First-principles data

r2SCAN+rVV10 gives NbRu5CoAl5 (space group I-4m2) (at 3 GPa) an average volume per atom of 13.2 A^3/atom.
MS-B86bl gives C<sub>3</sub>Cr<sub>2</sub>Y<sub>2</sub> (space group C2/m, no. 12) (+1% biaxial strain in the (001) plane) an average volume per atom of 13.6 A^3/atom.
Experiment gives CdS (P63mc) a volume of 25.12 Å³/atom (diffraction). MS-B86bl gives greenockite (cadmium sulphide) an average volume per atom of 26.1 A^3/atom.
r2SCAN+D3(BJ) predicts that OBr2 (space group I41/amd) (at 0.5 GPa) has an average volume per atom of 22.9 A^3/atom.
GGA-PBEsol gives AlCoCuNi (space group P4mm, no. 99) an average volume per atom of 11.5 A^3/atom.
GGA-PBEsol predicts that Al<sub>2</sub>Ti<sub>2</sub>W (space group C2/m, no. 12) (+2.4% biaxial strain in the (001) plane) has an average volume per atom of 16.2 A^3/atom.
Experiment gives Rb2SnCl6 (Fm-3m) a volume of 28.94 Å³/atom (diffraction). MACE-MPA-0 (machine-learned potential) predicts that vacancy-ordered double perovskite rubidium hexachlorostannate (space group Fm-3m, no. 225) has an average volume per atom of 31.5 A^3/atom.
PET-OMat-S (machine-learned potential) gives CdPt<sub>2</sub>W (space group P4/mmm, no. 123) an average volume per atom of 16.6 A^3/atom.
SevenNet-0+D3(BJ) (machine-learned potential) predicts that Al<sub>2</sub>InP<sub>3</sub> (space group Imm2, no. 44) has an average volume per atom of 21.8 A^3/atom.
r2SCAN+D3(BJ) gives Al3B5N8 (space group P-6m2) an average volume per atom of 11.5 A^3/atom.
PBE0 gives CdZnSeTe (space group R3m) an average volume per atom of 28.9 A^3/atom.
GGA-PBEsol gives yttrium disulfide (space group P2<sub>1</sub>/c, no. 14) an average volume per atom of 19.3 A^3/atom.